[LDA] trigonal Ge3C2S2 in #143: N(E) within ~0.4 eV of EF = 0.179 states/eV per atom
[PBE+D3(BJ)] GaAlS3 in Cm, (010) surface, 3.6 Å film: ionization energy = 5.37 eV
[PBEsol] monoclinic Al2NiPt in #4: formation energy = -0.85 eV per atom
[PBE] orthorhombic SnMgGeO5 in #38, F_{O} center (site 6 of 6), 1 in every 30 substituted: theoretical maximum bandgap in the neighbourhood of the Fermi energy = 1.599 eV, theoretical E_LUMO − E_HOMO = 0.000 eV
[PBEsol] Al2CuS4, freestanding sheet (remark: doubtful): electron work function = 6.73 eV
[PBE] rock-salt lead(II) selenide in #225, (001) facet, 9.4 Å thick layer: theoretical Eg^dir = 0.808 eV; vs experiment: bulk PbSe (rocksalt, Fm-3m): smallest direct gap = 0.29 eV (300 K, direct)
[PW91] ordered Ba0.8Sr0.2, (100)-oriented film, film thickness ~11 Å, {210}-oriented with respect to the parent cubic axes: electron work function = 2.34 eV
[PBEsol] rhombohedral ordered LiCl0.75Br0.25 in #166 (remark: without LO-TO splitting): highest Γ-point phonon frequency = 416 cm^-1
[SevenNet-0 (machine-learned potential)] SrFe2As2 in I4/mmm: average volume per atom = 18.4 Å3/atom; vs experiment: volume = 19.04 Å³/atom (diffraction)
[PBE] trigonal TiSi3C4 in #156, In_{Si} center (site 1 of 3), 1 in every 12 substituted: cell parameter a = 3.170 Å, length of lattice vector c = 10.57 Å, doped-site bond distance d_avg, averaged over the 4 nearest neighbours = 2.155 Å, lattice volume change on a per-atom basis = 3.088 %
[PBE] monoclinic ordered Si0.5Ge2.5N4 in #6, neutral v_{N} center (site 4 of 8), relative to the pure elements, supercell of 28 atoms: formation energy = 2.39 eV
[MACE-MPA-0 (machine-learned potential)] orthorhombic Al2SiO5 in #63: formation energy = -3.00 eV per atom; vs experiment: Al2SiO5 (phase not stated): formation enthalpy = -619.5 kcal/mol, or -3.358 eV/atom (298 K)
[PBE] fluorite-type scandium dihydride, O_{H} center, doped with 12.5% oxygen: N(E) within ~0.4 eV of EF = 0.327 states/eV per atom
[PBEsol] Ga5P4Sb in Imm2 (remark: doubtful: it includes the strain energy of another functional's geometry): formation energy = -0.30 eV per atom
[PBEsol] orthorhombic silicon carbide in #36, N_{C} center (site 1 of 2), -1% equibiaxial strain parallel to (10-10), N doping level 6.25%: cell parameter a = 3.053 Å, unit cell dimension b = 5.364 Å, length of lattice vector c = 9.993 Å, doped-site bond distance d_avg, averaged over the 4 nearest neighbours = 1.910 Å, lattice volume change on a per-atom basis = 0.038 %
[HSE06@PBE] Ge2Si in C2/c, (001) surface, 6.5 Å film, hydrogen-capped: theoretical Eg^dir = 1.821 eV
[r2SCAN] hexagonal ordered Ta0.5Nb0.5N in #187, (11-20) facet, 8.8 Å thick layer: N(E) within ~0.2 eV of EF = 0.492 states/eV per atom
[r2SCAN] triclinic Zn3MgSi4N8 in #1 (remark: doubtful: it includes the strain energy of another functional's geometry): formation energy referenced to the Pna21 phases of MgSiN2 and ZnSiN2 = -1.059 meV/atom
[PET-OMat-S (machine-learned potential)] CsRbCd2Br6 in Fm-3m: θD^el = 160.7 K
[r2SCAN+rVV10] B20 manganese monosilicide in #198, (001) facet, 8.9 Å thick layer: net magnetization = 1.05 Bohr magnetons per atom
[PBE] HfZrO4 in P-4m2, N substituting for O (next to 2 Hf), under -1% of biaxial strain in the (001) plane, 12.5% N: theoretical maximum bandgap in the neighbourhood of the Fermi energy = 2.928 eV, theoretical E_LUMO − E_HOMO = 0.000 eV
[PBE] rhombohedral nickel sesquioxide in #167: density of states at the Fermi energy = 0.668 states/eV per atom, spin polarisation near the Fermi level = -12.04 %, maximum local spin moment = 0.403 μ_B
[PBEsol] MnP2GeSe6, neutral Se_{P} center in a sheet, relative to the pure elements, supercell of 30 atoms: formation energy = 1.29 eV
[r2SCAN] tetragonal hafnia: cell parameter a = 3.561 Å, length of lattice vector c = 5.174 Å
[r2SCAN] pyrite-type HAlO2: theoretical maximum bandgap in the neighbourhood of the Fermi energy = 6.452 eV, theoretical E_LUMO − E_HOMO = 6.452 eV
[LDA] TiMoTe4 in P-6m2, Bi substituting for Te (next to 3 Mo), 1 in 16: N(E) within ~0.4 eV of EF = 0.607 states/eV per atom
[r2SCAN] Bi2O2Se in I4/mmm, (101) surface, 11.1 Å film: ionization energy = 4.74 eV; vs experiment: Bi2O2Se (I4/mmm): ionisation energy = 5.1 eV (n-type, valence band level)
[PBE] H4FeO2Cl2 in C2/m, (110) surface, 11.5 Å film: surface energy γ = 0.09 J/m²
[LDA] orthorhombic Ni2FeMn in #47, (110) facet, 4.0 Å thick layer (remark: not the ground state): N(E) within ~0.2 eV of EF = 0.999 states/eV per atom, spin polarisation near the Fermi level = -46.64 %, maximum local spin moment = 3.578 μ_B
[PBEsol+D3(BJ)] tetragonal ordered Ga0.2Al0.8P in #82, (100) facet, 4.4 Å thick layer: ionization energy = 5.78 eV
[HSE06@PBE] monoclinic GaInAg2Se4 in #5, neutral Se_{In} center, 32-atom supercell at +2.4% (110) epitaxial strain: total magnetization of the cell = 0.999 μ_B, maximum local spin moment = 0.122 μ_B
[SCAN] rhombohedral ordered AlP0.5As0.5 in #160, (11-20) facet, 6.0 Å thick layer: ionization energy = 5.67 eV